Simulation summary

Calculations on SrZnO$_{2}$ (Pnma) (at a pressure of 12 GPa) with rigid-ion Morse (force field) yield a volume of 12.0 Å³/atom. Measurements on SrZnO2 (Pnma) at ambient pressure find a volume of 13.90 Å³/atom (diffraction).
With r2SCAN, we obtain for V2Al (I4/mmm) a lattice constant a of 3.109 Å, a lattice constant c of 8.700 Å, a density of 5.089 g/cm³ and a mean distance to the nearest neighbour of 2.563 Å.
With PBEsol, we obtain for BeMg$_{4}$SSe$_{4}$ (R3m) a volume of 23.5 Å³/atom.
With r2SCAN, we obtain for NaSrZnBi (F-43m) (on the lattice of NaSrHgBi) (remark: without LO-TO splitting) a highest zone-center phonon of 129 cm-1.